Crystal	Space group	System	experiment	Functional	Mean atomic volume [Å³ per atom]
ordered W0.5Mo0.5Te2	P-6m2	external pressure of 4.5 GPa	-	rev-vdW-DF2	23.5
Ge2Bi2Te5	Cm	(010) in-plane biaxial strain of +2%	-	PET-OMAD-S (machine-learned potential)	32.5
SiC	P3m1	-	SiC (R3m): volume = 10.35 Å³/atom (diffraction)	Vashishta (force field)	10.3
VZrSiGe	Pmm2	-	-	PBEsol	15.9